Computed values

Formula  Space group  System  Functional  Remark  Volume per atom [Å3/atom]  expt.
Pt₃TeSSe₄  #8  -  rev-vdW-DF2  -  21  -
HfTi2N3  C2/m  -3% biaxial strain in the (001) plane  GGA-PBEsol  -  10  -
B₄SbP₃  #215  (110)-plane biaxial strain: +2%  GGA-PBE  -  14  -
Gd₅Mn₂C₆  #166  -  PBE+U  -  15  -
LiCaSn₂  #216  -  MACE-MPA-0 (machine-learned potential)  -  27  -
CsInSe  Cmcm  -  MACE-MPA-0 (machine-learned potential)  -  46  -
In₄GaAs₂Sb₃  #8  (100)-plane biaxial strain: +1.5%  PET-OMAD-S (machine-learned potential)  -  31  -
beta-cristobalite silica  #122  -  PBE+D4  -  14  SiO2 (P3121): volume = 12.58 Å³/atom (diffraction)
half-Heusler YAuSn  -  -  MACE-MPA-0 (machine-learned potential)  -  26  YAuSn (P63mc): volume = 22.87 Å³/atom (diffraction)
WCu  #166  -  GGA-PBEsol  -  14  -
In₄Se₃S  #156  (0001)-plane biaxial strain: +1.5%  PET-MAD-S 1.6+D3(BJ) (machine-learned potential)  -  29  -
NbAl₅  #182  -  PET-MAD-S 1.6 (machine-learned potential)  -  16  -
Ta  Fm-3m  -  EAM (force field)  -  18  Ta (P-421m): volume = 18.41 Å³/atom (diffraction)
BO₂N  #25  -  DFT-LDA  doubtful: it relaxed to a cell whose proportions differ from the given one's by over 8%  8  -
rock-salt silver chloride  -  (111)-plane biaxial strain: +1.6%  PBE+D3(BJ)  -  21  unstrained AgCl (Fm-3m): volume = 21.33 Å³/atom (diffraction)
Ga4PAs2Sb  Pmm2  -  GGA-PBEsol  -  23  -
SnGe₃SSe₃  #6  +2.4% uniaxial deformation along [010]  DFT-LDA  -  22  -
Sc₃GaAl₂N₆  #38  (100)-plane biaxial strain: +2.4%  PET-OMat-S+D3(BJ) (machine-learned potential)  -  12  -
SnWO₅  #26  -  PET-OMAD-S (machine-learned potential)  -  16  -
Co₂Ni₂SiGe  #6  -0.75% uniaxial deformation along [001]  PET-OMat-S (machine-learned potential)  -  11  -
Pt2AgCu5  Cmmm  +0.75% biaxial strain in the (010) plane  GGA-PBEsol  -  13  -
normal spinel magnesium orthotitanate  -  -  GGA-PBE  -  11  -
MgCdZn₂O₄  #5  C2 site ordering  GGA-PBE  doubtful: it relaxed to a cell whose proportions differ from the given one's by over 8%  14  -
Rb₂Fe₂Nb₄O₁₃  #12  -  PBE+U  -  15  -